{"formula": "ilmenite-type MgGeO3", "case": "(0001) facet, 9.3 Å thick", "lab value": "bulk MgGeO3 (Pbca): optical gap = 5.68 eV (polycrystal, 295 K, diffuse reflectance)", "xc": "r2SCAN", "computed smallest direct gap [eV]": 4.691}
{"formula": "CoMnTi2", "sg": "P4/mmm", "case": "(110) facet, 6.3 Å thick", "xc": "PBE", "magnetization M [μB per atom]": 0.31}
{"formula": "W4S3Se5", "sg": "P3m1", "case": "arsenic atom occupying a selenium lattice site (As_{Se}) (site 3 of 5), 1 out of 15", "xc": "r2SCAN+D3(BJ)", "length of lattice vector a [Å]": 3.253, "c [Å]": 25.46, "mean dopant-site bond length (CN = 3) [Å]": 2.522, "relative change in volume per atom [%]": -0.499}
{"formula": "AlAg2Mg", "sg": "Fm-3m", "case": "(110) facet, 9.2 Å thick", "xc": "PET-OMAD-S (machine-learned potential)", "specific surface energy [J/m²]": 0.87}
{"formula": "TiMoS4", "sg": "P-6m2", "case": "P substituting for S (next to 3 Ti), 1 in 16", "xc": "PET-OMAD-S (machine-learned potential)", "remark": "doubtful: it includes the strain energy of another functional's geometry", "energy of substitution [eV]": 2.23}
{"formula": "monoclinic SnCu2S3", "lab value": "formation enthalpy = -264 kJ/mol, or -0.456 eV per atom (from its formation enthalpy from sulphides)", "xc": "PBEsol", "E_f [eV atom⁻¹]": -0.38}
{"formula": "4H-Ge", "xc": "AM05", "computed HOMO-LUMO energy gap ΔE_HL [eV]": 0.000}
{"formula": "Al2CS", "sg": "R3m", "case": "(11-20) surface, 5.2 Å film", "xc": "PBE0@PBE", "remark": "doubtful: the step to a band edge, which was taken from another method's bands, may not hold here", "IP [eV]": 5.33}
{"formula": "Bi2Sb4Se9", "case": "nanosheet", "xc": "PBE+D3(BJ)", "IP [eV]": 5.46}
{"formula": "TaHf3Se8", "sg": "C2/m", "case": "nanosheet, 1L nanosheet", "xc": "PBE+D3(BJ)", "E_f [eV atom⁻¹]": -1.07}
{"formula": "SnHfS4", "sg": "Imma", "case": "(110) facet, 7.8 Å thick", "xc": "PBE", "electron affinity χ [eV]": 5.36}
{"formula": "InGa2Al3P6", "sg": "P31m", "xc": "WC", "remark": "doubtful: it includes the strain energy of another functional's geometry", "mixing energy relative to InAlP2 and GaAlP2 in the P3m1 structure [meV atom⁻¹]": -4.945}